DFT results

Zn₃SSeTe [#8] was studied in PBEsol, where its Debye temperature from elastic constants equals 273.8 K.
Within r2SCAN, MgCuN [#131] is found to have a volume per atom of 12.3 Å³ per atom.
Ag₂Cu₃Al₃ [#155] (on the lattice of Ag2Zn3Al3) was studied in r2SCAN, where its mean NN distance equals 2.602 Å and its avg. NN distance at the Cu site (14 neighbors) equals 2.982 Å.
HfTeS₄ [#12] was studied in rVV10, where its volume per atom equals 24.1 Å³ per atom.
Experiment gives unstrained CaO (Fm-3m) a highest zone-centre phonon of 295 cm⁻¹ (infrared dielectric response). Within PBEsol, B1 CaO (+1.6% biaxial strain in the (111) plane) (remark: without LO-TO splitting) is found to have a highest optical phonon frequency at Γ of 257 cm⁻¹.
CaMgBiH [#129] was studied in r2SCAN (remark: without LO-TO splitting), where its highest optical phonon frequency at Γ equals 775 cm⁻¹.
Within MS1, Sc₃InYN₅ [#160] is found to have a formation energy per atom of -1.47 eV atom⁻¹.
InAuI₂ [#12] was studied in AM05, where its computed Eg equals 0.43 eV.
CsYCdCl₆ [#149] was studied in HSE06, where its electron effective mass m* equals 0.71 m_e.
MnFe₂Ni [#139] (+2% biaxial strain in the (001) plane) was studied in PBEsol (remark: doubtful), where its (001) out-of-plane strain equals -1.940 %.
Experimentally, unstrained ZnTiO3 (R-3) has a band gap of 3.06 eV. Within PBEsol, LiNbO3-type ZnTiO₃ (+3% biaxial strain in the (0001) plane) is found to have a computed min. direct gap of 2.993 eV.
RhAl3S6 [R-3] was studied in DD-PBE0, where its computed Eg equals 1.73 eV.